Calculated properties

## H2YGaO4 in Pm
HSEsol results
calculated minimum direct energy gap: 4.846 eV

## NaLaSn2O6 in I-42m
DFT (r2SCAN) results
calculated minimum direct energy gap: 2.763 eV

## α-aluminum oxide, -3.6% biaxial strain in the (0001) plane
LAK results
calculated minimum direct energy gap: 7.761 eV
experiment: unstrained Al2O3 (α, R-3c): band gap = 8.8 eV (300 K)

## ordered In0.5GaAl0.5O3 in Cm, +1.6% biaxial strain in the (001) plane
HSE06@PBE results
calculated minimum direct energy gap: 3.106 eV

## Bi2Te2S, 2D sheet, +4% biaxial strain in its plane
DFT-PBE results
calculated minimum direct energy gap: 0.979 eV

## ordered Mo0.5W0.5Se2 in P-6m2
PBE+D3(BJ) results
calculated minimum direct energy gap: 1.320 eV
experiment: Mo0.5W0.5Se2 (alloy, P63/mmc): smallest direct gap = 1.56 eV (optical absorption at room temperature)

## ordered CdS0.5Se0.5 in P3m1, +1.5% uniaxial strain along [0001]
DFT-PBEsol results
calculated minimum direct energy gap: 0.607 eV

## YScGaN3 in P3m1, on the lattice of YScInN3
DFT (r2SCAN) results
calculated minimum direct energy gap: 2.346 eV

## BaCaTi2O6 in Fm-3m, -0.75% biaxial strain in the (111) plane
DFT-PBEsol results
calculated minimum direct energy gap: 1.827 eV

## TlGaSeTe in R3m, +2.4% shear strain between [1-100] and [0001]
PBE+D3(BJ) results
remark: doubtful: the gap is so narrow that the bands may be crossed or inverted
calculated minimum direct energy gap: 0.033 eV

## tin monoxide (SnO), 2D sheet, -1.5% uniaxial strain along a shortest lattice vector
LDA (VWN) results
calculated minimum direct energy gap: 3.172 eV

## calcium titanate (CaTiO3) in P4mm
r2SCAN+SOC results
calculated minimum direct energy gap: 3.215 eV
experiment: CaTiO3 (orthorhombic perovskite, Pnma): smallest direct gap = 3.5 eV (Gamma-Gamma, approximate)

## Mo2SSe3 in P-6m2, +1.5% biaxial strain in the (0001) plane
GFN1-xTB (tight binding) results
remark: doubtful: it relaxed to a cell whose proportions differ from the given one's by over 8%
calculated minimum direct energy gap: 0.280 eV

## CsGaTe2 in C2/c, -3% biaxial strain in the (010) plane, other dimensions held
HSE06@PBE results
calculated minimum direct energy gap: 2.215 eV

## Cd2TiSnO6 in R3, -0.8% biaxial strain in the (0001) plane
PBE+rVV10L results
calculated minimum direct energy gap: 2.392 eV

## GeSi2 in C2/m
DFT-PBEsol results
calculated minimum direct energy gap: 0.287 eV